DFT results

| Formula | Space group | Case | lab value | Functional | Remark | top zone-centre optical mode [cm^-1] |
|---|---|---|---|---|---|---|
| Ta1 V1 W2 | P4/mmm | - | - | MACE-MPA-0 (machine-learned potential) | without LO-TO splitting | 237 |
| Mo1 N2 Ti1 | P-6m2 | - | - | DFT (r2SCAN) | without LO-TO splitting | 597 |
| N3 Nb1 Ta2 | R32 | under biaxial strain of +1.2% in the (0001) plane | - | DFT (PBEsol) | without LO-TO splitting | 563 |
| 2H-SiC | P63mc | -2.25% biaxial strain in the (10-10) plane | unstrained SiC (3C (zinc blende), F-43m): highest zone-centre phonon 797.5 cm⁻¹ (292 K, FTIR reflectance) | EDIP (force field) | without LO-TO splitting | 1109 |
| HfNbN2 | P-6m2 | - | - | DFT (r2SCAN) | without LO-TO splitting | 642 |
| Ag1 Mo3 | Pm-3m | - | - | DFT (r2SCAN) | without LO-TO splitting | 236 |
| AlPO4 | I-4 | at 8 GPa | - | DFT (PBEsol) | without LO-TO splitting | 1067 |
| Na1 Pb3 | Pm-3m | - | - | PET-OMAD-S (machine-learned potential) | without LO-TO splitting | 139 |
| hcp rhenium | - | under biaxial strain of -3% in the (10-10) plane | - | PET-MAD-S 1.6 (machine-learned potential) | without LO-TO splitting | 150 |
| potassium lanthanum sulfide | R-3m | - | - | DFT (PBEsol) | without LO-TO splitting | 239 |
| hexagonal palladium monotelluride | - | - | - | DFT (LDA) | without LO-TO splitting | 191 |
| rhombohedral perovskite lanthanum aluminium oxide | - | at p = 6 GPa | - | DFT (PBEsol) | without LO-TO splitting | 790 |
| löllingite-type ruthenium diarsenide | - | under biaxial strain of -1% in the (001) plane | - | DFT (PBEsol) | without LO-TO splitting | 315 |
| Al2 Ga1 N3 | Immm | lattice fixed to that of Sc₂GaN₃ | - | DFT (PBEsol) | without LO-TO splitting | 490 |
| Ti3Ni2 | P-3m1 | - | - | SevenNet-l3i5 (machine-learned potential) | without LO-TO splitting | 233 |
| zinc blende gallium monoarsenide | F-43m | +2.4% uniaxial deformation along [110] | unstrained GaAs (F-43m): highest zone-centre phonon 267.5 cm⁻¹ (zone-centre TO phonon) | DFT (LDA) | without LO-TO splitting | 272 |
| cubic boron monoarsenide | F-43m | under biaxial strain of +3% in the (001) plane | unstrained BAs (zinc blende, F-43m): highest zone-centre phonon 698 cm⁻¹ (single crystal, 294 K, Raman spectroscopy) | DFT (PBEsol) | without LO-TO splitting | 667 |
| MnP-type PdSi | Pnma | - | - | DFT (PBEsol) | without LO-TO splitting | 387 |
| Al1 As4 Ga2 In1 | I-42m | - | - | PET-OMAD-S (machine-learned potential) | without LO-TO splitting | 353 |
| HfWN | P3m1 | - | - | DFT (r2SCAN) | without LO-TO splitting | 564 |
| Ba1 Mg2 Sb2 | P-3m1 | - | - | DFT (PBEsol) | without LO-TO splitting | 237 |
| B2 ruthenium monoaluminide | Pm-3m | at p = 12 GPa | - | DFT (PBEsol) | without LO-TO splitting | 354 |
| RuWMo2 | Fm-3m | - | - | DFT (r2SCAN) | without LO-TO splitting | 178 |
| antifluorite dilithium selenide | - | - | - | DFT (PBE) | without LO-TO splitting | 338 |
| NaYS2 | R-3m | - | highest zone-centre phonon 279 cm⁻¹ (powder, Raman) | PET-OMAD-S (machine-learned potential) | without LO-TO splitting | 273 |
| rock-salt HfC | Fm-3m | at 8 GPa | - | PET-MAD-S 1.6 (machine-learned potential) | without LO-TO splitting | 443 |
| wurtzite zinc monoselenide | - | - | ZnSe (zincblende, F-43m): highest zone-centre phonon 207 cm⁻¹ (Raman scattering) | DFT (PBEsol) | without LO-TO splitting | 214 |
| rock salt calcium monoselenide | Fm-3m | at p = 2 GPa | CaSe (Fm-3m) at ambient pressure: highest zone-centre phonon 168 cm⁻¹ (single crystal, infrared reflection) | PBE+D3(BJ) | without LO-TO splitting | 201 |
| W2CSi | P-6m2 | - | - | PET-MAD-S 1.6 (machine-learned potential) | without LO-TO splitting | 620 |
| ordered InAs₀.₇₅Sb₀.₂₅ | P3m1 | - | - | DFT (PBEsol) | without LO-TO splitting | 213 |
| ordered Sc₀.₅Al₀.₅N | P3m1 | - | - | DFT (PBEsol) | without LO-TO splitting | 662 |
| Cu1 Pt1 | P-6m2 | - | - | PET-OMAD-S (machine-learned potential) | without LO-TO splitting | 234 |